CdZnHf₄O₁₀ [Amm2] by rSCAN (remark: doubtful: it includes the strain energy of another functional's geometry) → formation energy per atom -3.26 eV per atom
HfNb₃O₈ [Immm] by MACE-MPA-0 (machine-learned potential) (remark: without LO-TO splitting) → highest-frequency Γ mode without LO–TO splitting 567 cm⁻¹
NbTaRuCo5 [Pmm2], at 5 GPa by DFT (r2SCAN) → lattice parameter along the a axis 3.622 angstrom, length of lattice vector b 3.638 angstrom, lattice constant c 7.272 angstrom, density 11.60 g/cc, ⟨dNN⟩ 2.538 angstrom, minimum first-shell distance around Nb 2.534 angstrom
LaLuY₂O₆ [Pm], -2% uniaxial strain along [010] by LAK → calculated bandgap energy 4.46 eV
PdBr2, sheet, on the lattice of NiBr2 by DFT-LDA → work function φ 5.32 eV
AgGaSeTe [R3m] by DFT-LDA → average volume per atom 24.4 Å³ per atom
Mg5ZnTe6 [P31m] by DFT (PBE) (remark: doubtful: it includes the strain energy of another functional's geometry) → formation energy per atom -0.76 eV per atom
AlSb, -2% uniaxial strain along [111] by PET-MAD-S 1.6 (machine-learned potential) → average volume per atom 29.2 Å³ per atom; vs measured: unstrained AlSb (F-43m): volume = 28.86 Å³/atom (diffraction)
Ba2Cu3As2O2 [I4/mmm] by PET-OMat-S (machine-learned potential) → elastic constant C44 44.45 GPa, Poisson's ratio (Hill) 0.251, polycrystalline longitudinal sound velocity 4.233 km s⁻¹, vt (polycrystal) 2.442 km s⁻¹, θD from elastic constants 303.9 K
GeSe, sheet, +1.5% uniaxial strain along a shortest lattice vector by DFT (PBE) (remark: without LO-TO splitting) → highest-frequency Γ mode without LO–TO splitting 233 cm⁻¹
K4ZnCSe [R3m], -3% biaxial strain in the (0001) plane, other dimensions held by DFT (PBE) → ⟨dNN⟩ 2.661 angstrom, minimum first-shell distance around K 2.834 angstrom, maximum first-shell bond length around potassium 4.031 angstrom
AuGaH4 [Cmmm] by DFT (PBE) → electronic DOS in a window of about ±0.2 eV centered on the Fermi energy 0.014 states/eV per atom